Relaxed structures from a DFT study of interstitial Li in SnO2 (P42/mnm)

They can include metastable forms, forms that only their symmetry keeps from distorting, and reference structures, such as a clean host or a free molecule. Many lattices were held, and may come from another functional.

A supercell with the defect (1 Li, 48 O and 24 Sn atoms, charge +1), relaxed in r2SCAN:
73
Lattice="9.5296 0 0 0 9.5296 0 0 0 9.6208" pbc="T T T"
O 6.219 1.461 0.002
O 3.293 3.338 0.043
O 1.471 6.192 0.043
O 8.074 8.069 0.002
Li 2.382 4.765 0.802
O 3.844 0.886 1.612
O 8.608 0.928 1.6
Sn 2.36 2.26 1.629
Sn 7.151 2.369 1.61
O 5.706 3.841 1.611
O 0.955 3.854 1.559
O 3.809 5.676 1.559
O 8.588 5.689 1.611
Sn 7.142 7.161 1.61
Sn 2.404 7.27 1.629
O 0.921 8.644 1.612
O 5.686 8.601 1.6
Sn 4.797 0 3.225
Sn 9.496 0 3.225
O 1.434 1.443 3.238
O 6.232 1.461 3.21
O 3.285 3.301 3.175
O 8.095 3.302 3.197
Sn 0.01 4.77 3.202
Sn 4.754 4.759 3.202
O 1.479 6.229 3.175
O 6.199 6.227 3.197
O 3.33 8.087 3.238
O 8.062 8.068 3.21
O 3.843 0.937 4.806
O 8.601 0.927 4.823
Sn 2.388 2.389 4.819
Sn 7.155 2.395 4.81
O 0.939 3.85 4.799
O 5.684 3.84 4.802
O 3.825 5.68 4.799
O 8.61 5.69 4.802
Sn 2.376 7.14 4.818
Sn 7.138 7.135 4.81
O 0.921 8.592 4.807
O 5.693 8.602 4.823
Sn 4.752 0.009 6.413
O 1.457 1.463 6.421
O 6.22 1.454 6.4
O 3.297 3.321 6.424
O 8.084 3.304 6.416
Sn 0.007 4.759 6.405
Sn 4.757 4.771 6.404
O 1.467 6.208 6.424
O 6.21 6.226 6.416
O 3.307 8.067 6.421
O 8.074 8.075 6.401
Sn 0.012 9.521 6.413
O 3.844 0.948 8.026
O 8.608 0.915 8.013
Sn 7.147 2.349 7.998
Sn 2.376 2.392 8.021
O 5.704 3.817 7.985
O 0.918 3.862 8.048
O 3.846 5.668 8.048
O 8.589 5.712 7.985
Sn 2.388 7.137 8.021
Sn 7.147 7.18 7.999
O 0.92 8.581 8.027
O 5.685 8.614 8.013
Sn 4.778 0.004 9.613
O 1.458 1.441 9.612
O 8.032 3.303 9.611
Sn 4.887 4.742 9.594
Sn 9.407 4.787 9.594
O 6.262 6.226 9.611
O 3.306 8.089 9.612
Sn 9.515 9.525 9.614

A supercell with the defect (1 Li, 128 O and 64 Sn atoms, charge +1), relaxed in r2SCAN:
193
Lattice="-9.5296 -9.5296 0 9.5296 -9.5296 0 0 -9.5296 12.8278" pbc="T T T"
O 3.292 -15.717 0.042
O 1.472 -12.872 0.042
O -6.223 -10.982 -0.001
O -1.452 -10.996 -0.001
O 8.07 -10.984 0.004
O -3.313 -8.064 -0.001
O 1.458 -8.077 -0.001
O 6.224 -8.076 0.004
O 3.31 -6.228 0.003
Sn 0 -4.762 -0.001
Sn 4.765 -4.768 -0.001
O 1.454 -3.302 0.003
Li 2.382 -14.295 0.803
O -0.916 -18.129 1.604
Sn 2.362 -16.801 1.628
Sn -2.387 -16.682 1.609
O -3.835 -15.22 1.604
O 0.959 -15.205 1.562
O -5.684 -13.366 1.6
O -0.936 -13.372 1.613
O 3.805 -13.384 1.562
Sn -7.145 -11.912 1.604
Sn -2.391 -11.905 1.606
Sn 7.152 -11.907 1.609
Sn 2.403 -11.788 1.628
O -3.836 -10.453 1.599
O 5.681 -10.46 1.604
O -8.597 -10.442 1.607
O 0.913 -10.428 1.608
O -5.677 -8.632 1.608
O -0.929 -8.606 1.599
O 3.832 -8.618 1.607
Sn -2.373 -7.155 1.606
Sn 2.38 -7.147 1.604
O -3.829 -5.688 1.613
O 0.919 -5.694 1.6
O -0.93 -3.84 1.604
Sn -0.017 -19.077 3.215
O -3.296 -17.597 3.211
O 1.438 -17.618 3.236
O -1.433 -15.755 3.198
O 3.282 -15.756 3.176
Sn -4.765 -14.293 3.205
Sn 0.013 -14.291 3.207
Sn 4.752 -14.298 3.207
O -8.074 -12.836 3.204
O -3.306 -12.834 3.208
O 1.483 -12.833 3.176
O 6.198 -12.834 3.198
O -6.219 -10.989 3.209
O -1.456 -10.984 3.205
O 3.327 -10.971 3.237
O 8.06 -10.992 3.211
Sn -4.749 -9.548 3.218
Sn -0.016 -9.512 3.219
Sn 4.782 -9.512 3.215
O -3.309 -8.075 3.204
O 1.454 -8.071 3.209
O -1.459 -6.226 3.208
O 3.309 -6.223 3.204
Sn 0 -4.766 3.205
O 0.918 -19.994 4.812
O -0.93 -18.139 4.813
O 3.844 -18.132 4.805
Sn -2.371 -16.669 4.814
Sn 2.39 -16.674 4.821
O -3.83 -15.218 4.804
O 0.94 -15.21 4.805
O 5.674 -15.225 4.804
O -5.688 -13.372 4.809
O -0.909 -13.365 4.804
O 3.825 -13.379 4.805
O 8.595 -13.371 4.804
Sn -7.148 -11.917 4.81
Sn -2.375 -11.915 4.812
Sn 2.375 -11.915 4.821
Sn 7.136 -11.92 4.814
O -3.833 -10.459 4.82
O 0.921 -10.458 4.805
O 5.694 -10.451 4.813
O -0.932 -8.601 4.82
O 3.846 -8.595 4.812
Sn -2.39 -7.145 4.812
Sn 2.383 -7.143 4.81
O 0.923 -5.688 4.809
O -1.461 -20.522 6.413
Sn -4.763 -19.054 6.415
Sn -0.002 -19.065 6.415
Sn 4.762 -19.059 6.417
O -3.304 -17.597 6.413
O 1.456 -17.604 6.413
O 6.216 -17.6 6.414
O 3.309 -15.754 6.42
O -6.221 -15.748 6.414
O -1.449 -15.749 6.414
O 8.064 -15.745 6.411
Sn -4.759 -14.298 6.409
Sn 0.004 -14.293 6.417
Sn 4.761 -14.296 6.417
Sn 9.524 -14.291 6.409
O -8.073 -12.841 6.414
O -3.3 -12.844 6.411
O 1.456 -12.835 6.42
O 6.214 -12.841 6.413
O -6.224 -10.987 6.411
O -1.452 -10.989 6.415
O 3.308 -10.985 6.414
Sn 0.003 -9.53 6.417
O 1.459 -8.073 6.411
O -0.927 -22.898 8.018
Sn -2.388 -21.441 8.016
Sn 2.383 -21.445 8.014
O -3.845 -19.981 8.018
O 0.927 -19.993 8.017
O -5.692 -18.126 8.018
O -0.92 -18.137 8.018
O 3.833 -18.142 8.02
Sn -7.148 -16.673 8.014
Sn -2.377 -16.678 8.016
Sn 2.378 -16.683 8.022
Sn 7.147 -16.675 8.014
O -8.607 -15.222 8.011
O -3.838 -15.22 8.018
O 0.928 -15.221 8.017
O 5.689 -15.219 8.02
O -5.687 -13.367 8.011
O -0.925 -13.37 8.02
O 3.837 -13.368 8.017
Sn -2.382 -11.914 8.014
Sn 2.386 -11.906 8.022
O -3.843 -10.461 8.017
O 0.932 -10.447 8.02
O -0.922 -8.599 8.017
Sn 0.003 -23.832 9.609
O -3.317 -22.361 9.619
O 1.467 -22.382 9.626
O -1.462 -20.512 9.618
O 3.311 -20.532 9.627
Sn 0.007 -19.071 9.617
Sn 4.762 -19.067 9.619
Sn -4.772 -19.048 9.617
O -8.076 -17.586 9.627
O -3.303 -17.606 9.618
O 1.459 -17.612 9.627
O 6.219 -17.61 9.611
O -1.448 -15.758 9.619
O 3.304 -15.753 9.622
O 8.075 -15.756 9.626
O -6.232 -15.737 9.626
Sn -4.768 -14.287 9.61
Sn 0.005 -14.295 9.621
Sn 4.76 -14.294 9.621
O -3.31 -12.833 9.626
O 1.46 -12.836 9.622
O -1.454 -10.979 9.611
O 3.306 -10.977 9.628
Sn 0.003 -9.522 9.619
O -0.941 -22.88 11.194
Sn 2.385 -21.454 11.224
Sn -2.399 -21.425 11.216
O -3.844 -19.973 11.22
O 0.921 -20.009 11.233
O 5.692 -19.986 11.227
O -5.686 -18.11 11.233
O -0.92 -18.146 11.22
O 3.843 -18.135 11.223
O 8.602 -18.133 11.227
Sn -7.15 -16.665 11.224
Sn -2.365 -16.693 11.216
Sn 2.384 -16.677 11.226
Sn 7.129 -16.693 11.213
O -3.824 -15.239 11.194
O 0.924 -15.222 11.227
O 5.688 -15.224 11.222
O -0.923 -13.366 11.222
O 3.841 -13.368 11.227
Sn -2.364 -11.896 11.212
Sn 2.381 -11.912 11.226
O 0.921 -10.454 11.223
O 0.921 -24.725 11.255
O 3.844 -22.924 11.255
O -1.484 -25.294 12.823
Sn -0.123 -23.804 12.803
O -3.294 -22.375 12.824
O 3.305 -20.505 12.818
Sn -4.759 -19.065 12.822
Sn -0.006 -19.054 12.822
Sn 4.772 -19.05 12.825
O -8.07 -17.614 12.818
O -1.471 -15.743 12.824
Sn -4.642 -14.315 12.803
O -3.281 -12.825 12.823
Sn -0.008 -9.539 12.825

A supercell with the defect (1 Li, 48 O and 24 Sn atoms, charge +1), relaxed in HSE06:
73
Lattice="9.5124 0 0 0 9.5124 0 0 0 9.5805" pbc="T T T"
O 6.21 1.458 0.002
O 3.285 3.331 0.043
O 1.471 6.18 0.043
O 8.059 8.053 0.002
Li 2.378 4.756 0.799
O 3.838 0.883 1.605
O 8.593 0.924 1.594
Sn 2.358 2.255 1.622
Sn 7.138 2.363 1.603
O 0.953 3.848 1.554
O 5.694 3.834 1.603
O 3.803 5.663 1.553
O 8.575 5.677 1.603
Sn 7.13 7.148 1.603
Sn 2.398 7.256 1.622
O 0.918 8.628 1.605
O 5.676 8.587 1.594
Sn 4.789 -0.001 3.211
Sn 9.48 0 3.212
O 1.434 1.44 3.223
O 6.221 1.459 3.197
O 3.279 3.293 3.163
O 8.078 3.296 3.183
Sn 4.746 4.749 3.189
Sn 0.01 4.762 3.189
O 1.477 6.218 3.163
O 6.19 6.215 3.183
O 3.322 8.071 3.223
O 8.047 8.052 3.197
O 3.837 0.933 4.787
O 8.587 0.924 4.802
Sn 2.384 2.385 4.799
Sn 7.143 2.39 4.79
O 0.936 3.842 4.78
O 5.673 3.833 4.782
O 3.82 5.669 4.779
O 8.595 5.678 4.782
Sn 2.372 7.127 4.799
Sn 7.126 7.121 4.79
O 0.919 8.578 4.787
O 5.682 8.587 4.802
Sn 4.743 0.008 6.386
O 1.456 1.461 6.394
O 6.21 1.452 6.374
O 3.291 3.313 6.397
O 8.068 3.297 6.389
Sn 0.007 4.75 6.378
Sn 4.749 4.761 6.378
O 1.465 6.198 6.397
O 6.201 6.214 6.389
O 3.3 8.051 6.394
O 8.059 8.059 6.374
Sn 0.012 9.503 6.386
O 3.838 0.944 7.993
O 8.594 0.913 7.98
Sn 7.134 2.345 7.965
Sn 2.372 2.387 7.988
O 5.693 3.812 7.954
O 0.915 3.854 8.014
O 3.841 5.657 8.014
O 8.575 5.7 7.953
Sn 2.384 7.124 7.988
Sn 7.134 7.166 7.965
O 0.918 8.567 7.994
O 5.674 8.599 7.98
Sn 4.77 0.003 9.574
O 1.457 1.44 9.573
O 8.018 3.296 9.572
Sn 4.878 4.735 9.554
Sn 9.39 4.776 9.554
O 6.25 6.216 9.572
O 3.299 8.071 9.573
Sn 9.498 9.508 9.574

A supercell with the defect (1 Li, 48 O and 24 Sn atoms, charge +1), relaxed in PBEsol:
73
Lattice="9.5435 0 0 0 9.5435 0 0 0 9.6478" pbc="T T T"
O 6.23 1.465 0.003
O 3.298 3.338 0.045
O 1.474 6.204 0.045
O 8.085 8.077 0.003
Li 2.386 4.771 0.806
O 3.851 0.882 1.618
O 8.624 0.928 1.604
Sn 2.361 2.258 1.634
Sn 7.163 2.372 1.615
O 5.714 3.848 1.618
O 0.953 3.858 1.563
O 3.819 5.684 1.563
O 8.601 5.695 1.618
Sn 7.152 7.171 1.615
Sn 2.41 7.285 1.634
O 5.691 8.614 1.605
O 0.921 8.661 1.618
Sn 9.508 0 3.235
O 6.244 1.465 3.219
O 3.285 3.304 3.183
O 8.106 3.304 3.206
Sn 0.012 4.776 3.21
Sn 4.759 4.766 3.21
O 1.486 6.238 3.183
O 6.209 6.238 3.206
O 3.334 8.097 3.25
O 8.071 8.078 3.219
Sn 4.807 9.542 3.235
O 1.437 1.446 3.25
O 3.851 0.936 4.82
O 8.615 0.927 4.838
Sn 2.393 2.393 4.833
Sn 7.166 2.399 4.824
O 5.689 3.847 4.815
O 0.94 3.856 4.813
O 3.832 5.686 4.813
O 8.626 5.696 4.815
Sn 2.378 7.149 4.833
Sn 7.149 7.143 4.824
O 0.92 8.606 4.82
O 5.7 8.616 4.838
Sn 4.757 0.008 6.431
O 1.462 1.467 6.44
O 6.231 1.457 6.418
O 3.3 3.325 6.442
O 8.094 3.306 6.435
Sn 0.008 4.764 6.423
Sn 4.764 4.778 6.423
O 1.471 6.217 6.442
O 6.221 6.236 6.435
O 3.309 8.075 6.44
O 8.084 8.085 6.418
Sn 0.014 9.534 6.431
O 3.853 0.949 8.049
O 8.623 0.914 8.036
Sn 2.381 2.398 8.045
Sn 7.157 2.35 8.021
O 5.711 3.822 8.005
O 8.604 5.72 8.005
Sn 2.391 7.144 8.045
Sn 7.158 7.192 8.021
O 0.919 8.593 8.049
O 5.692 8.629 8.036
O 0.919 3.871 8.072
O 3.853 5.671 8.072
Sn 4.786 0.005 9.64
O 1.463 1.443 9.638
O 8.039 3.307 9.638
Sn 4.899 4.746 9.621
Sn 9.416 4.796 9.621
O 6.276 6.235 9.638
O 3.309 8.1 9.638
Sn 9.529 9.537 9.641
